Task: estimate the r²SCAN+D3(BJ)-ATM result for Ca3Y2LuRh6 in Cmmm.
Answer: volume 19.4 Å³/atom

Q: What does HSE06 give for Ba4MgS5 in R-3m?
A: The volume is 29.4 Å³/atom.

Q: What does r²SCAN+D3(BJ) give for CuInTe2 in Pmn21?
A: The volume is 29.9 Å³/atom.
Experimentally, CuInTe2 (I-42d) has a volume of 29.33 Å³/atom (diffraction).

Q: What does LDA give for RhPtSi in F-43m?
A: The volume is 14.3 Å³/atom.

Task: estimate the r²SCAN+rVV10 result for CsAuMnTe2 in Cmme (remark: not the ground state).
Answer: volume 34.1 Å³/atom

Q: What does HSE06 give for Cd6ZnSe3Te4 in R3m?
A: The volume is 31.6 Å³/atom.

Q: What does r²SCAN give for SrCaAuAl in Amm2?
A: The volume is 29.3 Å³/atom.

Task: estimate the PBEsol result for AuAlSe2O8 in C2/m.
Answer: volume 15.0 Å³/atom